r2SCAN+U gives Fe₂B₂O₅ [P1̄] a calculated least direct gap of 3.00 eV. In experiments on it, the band gap is 3.6 eV (absorption edge from diffuse reflectance).
r2SCAN+rVV10 predicts that SnMgLaI [P3̄m1] has a volume of 34.7 Å³/atom.
r²SCAN gives Na3CuFe4O8 [P1] a largest atomic moment of 3.51 μB, a magnetisation of 0.00 T and a lead of parallel spins over the best other order of -385 meV per magnetic atom.
r2SCAN+U gives Cu2FeF9 [P-3m1] a net moment of 0.00 μB/atom.
r2SCAN+rVV10 predicts that I-Cu2MoS4 [I-42m] has an energy of formation of -0.52 eV/atom.
r2SCAN+U predicts that MnZnSi₂O₆ [C2/c] has an energy of formation of -2.63 eV/atom.
r2SCANh gives Na₄P₂S₆ [C2/m] a calculated band gap of 4.00 eV.
r2SCAN+U predicts that BaMo2O4 [C2/m] has an energy of formation of -2.28 eV/atom.
r2SCAN+rVV10 predicts that ThTe₂ [P3̄m1] has a density of 6.74 g/cm³ and a cohesive energy of 5.13 eV/atom.
r2SCAN+U predicts that Li7Fe7Mo2O16 [C2/m] has a net moment of 0.34 μB/atom.
HSE06+D3 gives KPd3O5 [Cm] a largest atomic moment of 0.39 μB and a magnetisation of 0.00 T.
HSE06 with spin-orbit coupling predicts that MgPo [P63mc] has a calculated band gap of 1.10 eV.
r2SCAN+U predicts that MoCeBa₂O₆ [P4/mnc] has a largest atomic moment of 1.05 μB, a magnetisation of 0.00 T and a lead of parallel spins over the best other order of -27 meV per magnetic atom.
r²SCAN predicts that LiV2F7 [P-1] has a density of 3.74 g/cm³, an energy above competing phases of 68 meV/atom and a cohesive energy of 4.91 eV/atom.
r2SCAN+rVV10 gives IF7 [Aea2] a density of 3.92 g/cm³, an energy above competing phases of -105 meV/atom and a cohesive energy of 2.43 eV/atom. As measured, IF7 (Aea2) has a density of 3.62 g/cm³ (I, orthorhombic, 128 K).
r2SCAN+rVV10 gives AlCsF₄ [P6̄2m] a density of 4.18 g/cm³, an energy above competing phases of -15 meV/atom and a cohesive energy of 5.04 eV/atom.
r2SCAN+U+rVV10 gives VMnLiCl₆ [P312] a density of 2.77 g/cm³ and an energy above competing phases of -1 meV/atom.
r2SCAN+rVV10 gives NaCaSiO₄H [P2₁] a volume of 11.5 Å³/atom. As measured, it has a volume of 11.62 Å³/atom (diffraction).
r²SCAN predicts that SiO(SO4) [I212121] has a volume of 16.9 Å³/atom.
GGA-PBE gives Mn₃Re [Pm3̄n] a volume of 12.5 Å³/atom.
GGA-PBE predicts that K₂S₂O₇ [P1] has an energy above competing phases of 9 meV/atom.
r2SCAN+rVV10 predicts that SbPO₄ [P2₁/m] has a density of 4.46 g/cm³ and a cohesive energy of 5.02 eV/atom. In experiments on it, the density is 4.45 g/cm³ (X-ray density).
HSE gives Tl2PtSnS4 [I4/mcm] a calculated least direct gap of 1.85 eV.
r2SCAN+rVV10 gives Y3SiTe6 [P-1] a net moment of 0.00 μB/atom.